Calculated properties

Q: What does PBEsol give for AgInCuSn (Pm) (+2.4% biaxial strain in the (001) plane) (remark: doubtful)?
A: The out-of-plane strain normal to (001) is -3.256 %.

Task: estimate the PBE result for In3GaP3As (R3m) (+1% biaxial strain in the (0001) plane).
Answer: mean atomic volume 26 A^3/atom

Task: estimate the RPBE result for a two-dimensional (2D) nanosheet of Ge₂TeSe (+2% uniaxial strain along a shortest lattice vector).
Answer: calculated band gap 0.8 eV

Task: estimate the PBEsol result for vacancy-ordered double perovskite Rb₂WCl₆ (Fm3̄m) (-2% biaxial strain in the (111) plane).
Answer: lattice parameter along the a axis 9.727 angstrom, ρ_calc 4.098 g/cm^3, avg. NN distance rNN 2.590 angstrom, d_min(Cl–first shell) 2.357 angstrom, longest Cl bond length in the first coordination shell 2.357 angstrom and out-of-plane strain normal to (111) 1.257 %
In the lab, unstrained Rb2WCl6 (Fm-3m) shows a = 9.957 Å (293 K, diffraction).

Task: estimate the SCAN result for α-quartz-type ferric orthophosphate (P3₁21) (remark: not the ground state).
Answer: magnetic moment 0.8 μB/atom

Task: estimate the PBE0@PBE result for Mg₃ZnTe₄ (P4̄3m) (+2% biaxial strain in the (111) plane).
Answer: calculated band gap 3.1 eV

Task: estimate the PBE+U result for β-TeVO₄.
Answer: mean atomic volume 13 A^3/atom
As measured, TeVO4 (P21/c) has a volume of 13.41 Å³/atom (diffraction).

Q: What does PBEsol give for Sr₂RuSnO₆ (C2/m) (-1% uniaxial strain along [100])?
A: The lattice parameter along the a axis is 9.625 angstrom, the lattice constant b is 5.615 angstrom, the lattice constant c is 5.703 angstrom, the ρ_calc is 6.453 g/cm^3, the avg. NN distance rNN is 2.091 angstrom and the d_min(Sn–first shell) is 2.048 angstrom.

Q: What does GW (G0W0 from PBE) give for wurtzite aluminium antimonide (-2.25% biaxial strain in the (10-10) plane)?
A: The calculated minimum direct band gap is 1.414 eV.
Experimentally, AlSb (F-43m) has a smallest direct gap of 2.22 eV (single crystal, 300 K, p-type, electroreflectance).

Q: What does PBEsol give for yttrium orthotantalate (P4̄m2) (remark: doubtful)?
A: The electron effective mass m* is 0.65 mₑ.

Q: What does PBEsol give for cubic perovskite CsHgF3 (Pm-3m)?
A: The Hill shear modulus is 17.66 GPa, the Young's modulus E in the Hill approximation is 48.02 GPa, the elastic modulus C11 is 93.94 GPa, the elastic modulus C12 is 38.49 GPa and the elastic modulus C44 is 12.95 GPa.

Q: What does LDA give for MoVN₂ (P6̄m2) (on the lattice of MoNbN2)?
A: The density of electronic states g(E) within roughly 0.2 eV on either side of the Fermi level is 0.502 states/eV per atom and the average Fermi velocity is 3.065 10⁵ m/s.

Task: estimate the PBE result for ScGa2AlO6 (Cm) (at 10 GPa).
Answer: lattice parameter along the a axis 11.01 angstrom, lattice constant b 2.991 angstrom, lattice constant c 6.362 angstrom, ρ_calc 5.056 g/cm^3, avg. NN distance rNN 1.890 angstrom and d_min(Ga–first shell) 1.824 angstrom

Task: estimate the revTPSS result for Li2TaVO6 (R-3).
Answer: formation energy per atom -2.4 eV per atom

Q: What does PBE give for CdZnO₂ (P4̄m2) (-1% biaxial strain in the (100) plane)?
A: The mean atomic volume is 14 A^3/atom.

Q: What does PBEsol give for Hf₃ZrO₈ (P4̄2m) (-1% uniaxial strain along [001])?
A: The energy relative to the unstrained structure is 1.044 meV per atom and the longitudinal stress in uniaxial tension (+) or compression (−) is -3.178 GPa.